Simulation summary

BaAlBO3F2 (space group P63/m), at 12 GPa
functional: hybrid DFT (HSE06)
lattice constant a: 4.758 Å
unit-cell parameter c: 8.827 Å
ρ$_{calc}$: 5.012 g/cc
mean nearest-neighbor separation: 1.700 Å
minimum first-shell distance around Ba: 2.760 Å
longest Ba–X distance (X = first-shell neighbor): 2.774 Å
expt.: BaAlBO3F2 (P63/m) at ambient pressure: a = 4.882, c = 9.398 Å (diffraction)

TaPd$_3$Si$_5$ (space group Imm2, no. 44)
functional: DFT (r2SCAN)
atomic volume: 16.6 Å³/atom